DFT results

compound; space group; case; expt.; functional; remark; result
EuMg3(BF4)8; C2/m; -; -; r²SCAN+rVV10; the magnetic order is undecided; "largest atomic moment 6.78 μB; magnetisation 0.16 T; lead of parallel spins over the best other order 0.0 meV per magnetic atom"
trigonal CdSb2O6; P312; -; CdSb2O6 (P-31m): band gap 3.48 eV (powder, diffuse reflectance); HSE06 hybrid DFT; -; "computed least direct gap 3.02 eV; computed band gap with spin-orbit coupling 2.99 eV"
tetragonal Pa3LuN4(110) surface; P4/nmm; -; -; r2SCAN meta-GGA; -; work function 2.3 eV
triclinic AlNiTlBr6; P-1; -; -; r2SCAN meta-GGA; -; "density 4.35 g/cm³; energy above competing phases 49 meV/atom; cohesive energy 3.05 eV/atom"
AlCrTi2Ta2O12; Cmmm; -; -; HSE06 hybrid DFT; -; formation energy -3.0 eV per atom
hexagonal TiBeN2; P63mc; -; -; r2SCAN meta-GGA; -; volume 9 Å³ per atom
orthorhombic Sc2BeTe4; Pnma; -; -; r²SCAN+rVV10; -; "shear modulus 27 GPa; Young's modulus 69 GPa"
rhombohedral W2CuO6; R32; -; -; r2SCAN meta-GGA; -; computed band gap 0.0 eV
rhombohedral MnAg2TeO6; R3; -; -; r²SCAN+U+rVV10; -; "largest atomic moment 2.68 μB; magnetisation 0.28 T; lead of parallel spins over the best other order 1.5 meV per magnetic atom"
orthorhombic RuTaSi(210) surface; Pnma; -; -; r2SCAN meta-GGA; -; surface energy 2.4 J/m²
orthorhombic Ta3TiLiN5(101) surface; Pmm2; -; -; r2SCAN meta-GGA; -; surface energy 2.2 J/m²
cubic CoLiC4O4(100) surface; P-43m; nonmagnetic calculation; -; r2SCAN meta-GGA; -; surface energy 0.2 J/m²